DFT results

chalcopyrite-type zinc germanium phosphide by LAK → bulk modulus 78 GPa [experiment: bulk modulus 79 GPa (energy-dispersive x-ray diffraction in a diamond anvil cell)]
CdSb (cadmium antimonide) (No. 61) by HSEsol → theoretical least direct gap 0.81 eV
B1 strontium oxide by r²SCAN → elastic constant C33 184 GPa, elastic constant C44 55.4 GPa, elastic constant C66 55.4 GPa [experiment: C44 56 GPa (NaCl type, single crystal, 298 K)]
xenotime yttrium phosphate (No. 141) by GGA-PBE → highest phonon at Γ with LO-TO splitting 1135 cm⁻¹
BaV6O11 (P63/mmc) by HSE06+D3 → theoretical band gap 1.5 eV
orthorhombic barium bromide (No. 62), structure relaxed with r2SCAN+rVV10 by r2SCANh → theoretical least direct gap 5.37 eV
pyrite-type nickel diselenide by optB86b-vdW → longitudinal speed of sound 4.76 km/s, transverse speed of sound 2.50 km/s, Debye temperature 323 K [experiment: Debye temperature 297 K (calorimetric)]
NbFeSb (F-43m) by rVV10 → longitudinal speed of sound 5.61 km/s, transverse speed of sound 3.04 km/s, Debye temperature 383 K [experiment: Debye temperature 375 K (polycrystal, calorimetric, C/T vs T² fit below 11 K)]
spinel magnesium chromite by BEEF-vdW, with its ensemble's spread → formation energy -2.3 eV per atom [experiment: formation enthalpy -426.3 kcal/mol, or -2.641 eV/atom (298 K)]
tetragonal Ge3Ru2 by HSE06+D3 → theoretical least direct gap 0.73 eV [experiment: band gap 0.34 eV (tetragonal high-temperature phase, high-temperature phase, gap derived from resistivity, resistivity vs temperature)]
Ni3TeO6 (nickel orthotellurate) (No. 146) by r2SCAN0 → volume 10 Å³ per atom [experiment: volume 10.34 Å³/atom (diffraction)]
rhombohedral bismuth triiodide, structure relaxed with r2SCAN+rVV10 by G₀W₀@HSE06 → theoretical least direct gap 3.68 eV [experiment: smallest direct gap 1.96 eV (single crystal, spectroscopic ellipsometry)]